With DFT-PBEsol, we obtain for Ag4CuIn [P4/mmm] a K0 of 107 GPa.
With EAM (force field), we obtain for Pt2AgCu4 [R3m] a K0 of 141 GPa.
Calculations on Zn3PbSe4 [Pm-3m] with DFT-r2SCAN yield a K0 of 68 GPa.
Calculations on Ta2NbC3 [Cmcm] with MACE-MPA-0 (machine-learned potential) yield a K0 of 368 GPa.
With PET-OMat-S (machine-learned potential), we obtain for FeIrGa [P-62m] a K0 of 160 GPa.
Calculations on Nb6Mo5Mn [Immm] with DFT-PBEsol yield a K0 of 231 GPa.
With DFT-PBEsol, we obtain for YScZnIn [P42/mmc] a K0 of 71 GPa.
Calculations on BaCa4Se5 [C2/m] with PET-OMAD-S (machine-learned potential) yield a K0 of 46 GPa.
With EAM (force field), we obtain for Cu7Au [P-6m2] a K0 of 174 GPa.
Calculations on InGaBi2 [C2/m] with DFT-PBEsol yield a K0 of 46 GPa.
With MEAM (force field), we obtain for Mn8Co [I4/mmm] (remark: not the ground state) a K0 of 143 GPa.
Calculations on Y3MnAl3Ge2 [P-62m] with PET-OMat-S (machine-learned potential) (remark: not the ground state) yield a K0 of 67 GPa.
Calculations on HfZrS3Se [C2/m] with MACE-MPA-0+D3(BJ) (machine-learned potential) yield a K0 of 45 GPa.
Calculations on Ti4SiN3 [P63/mmc] with PET-MAD-S 1.6 (machine-learned potential) yield a K0 of 205 GPa.
With DFT-r2SCAN, we obtain for LuScNi2Ga4 [Amm2] a K0 of 115 GPa.
Calculations on Ti6AlAs2 [P-62m] with DFT-PBEsol yield a K0 of 138 GPa.
Calculations on CaLa2Ag2Al7 [R3m] with PET-OMAD-S (machine-learned potential) yield a K0 of 69 GPa.
With MACE-MPA-0 (machine-learned potential), we obtain for RuIr2Co [I4/mmm] a K0 of 330 GPa.
With MACE-MPA-0+D3(BJ) (machine-learned potential), we obtain for La3CuO6 [P2/m] a K0 of 125 GPa.
Calculations on Zr3TiV6Ir2 [R3m] with PET-MAD-S 1.6 (machine-learned potential) yield a K0 of 145 GPa.
Experiment gives ScN (Fm-3m) a bulk modulus of 221 GPa (powder, synchrotron XRD in a diamond anvil cell to 53.9 GPa). Calculations on zinc-blende ScN [F-43m] with PET-OMat-S (machine-learned potential) yield a K0 of 139 GPa.
Calculations on Ta3WMo8 [Immm] with EAM (force field) yield a K0 of 253 GPa.
With DFT-PBEsol, we obtain for Al3GaP2As2 [I4/mmm] a K0 of 97 GPa.
With DFT-PBEsol, we obtain for AuZn5 [P21/m] a K0 of 100 GPa.
In experiments on CdS (wurtzite, P63mc), the bulk modulus is 62 GPa (298 K). With DFT-r2SCAN, we obtain for rock-salt CdS [Fm-3m] a K0 of 82 GPa.
Calculations on MgHf3Pt2 [Pmc21] with MACE-MPA-0 (machine-learned potential) yield a K0 of 127 GPa.
Calculations on Mg3CdCu6Si2 [P3m1] with MACE-MPA-0 (machine-learned potential) yield a K0 of 95 GPa.
With DFT-PBEsol, we obtain for RuNiGe4 [I4/mcm] a K0 of 151 GPa.
With PET-OMat-S (machine-learned potential), we obtain for Ta4NbFe [C2/m] a K0 of 190 GPa.
Calculations on MgV2O6 [C2/m] with DFT-r2SCAN (remark: doubtful: this method may have relaxed the cell to another structure than the given one) yield a K0 of 44 GPa.
Calculations on zinc-blende germanium carbide with DFT (LDA) yield a K0 of 196 GPa.
Calculations on Ta4Ru2NiPdSn4 [I-4] with DFT-r2SCAN yield a K0 of 171 GPa.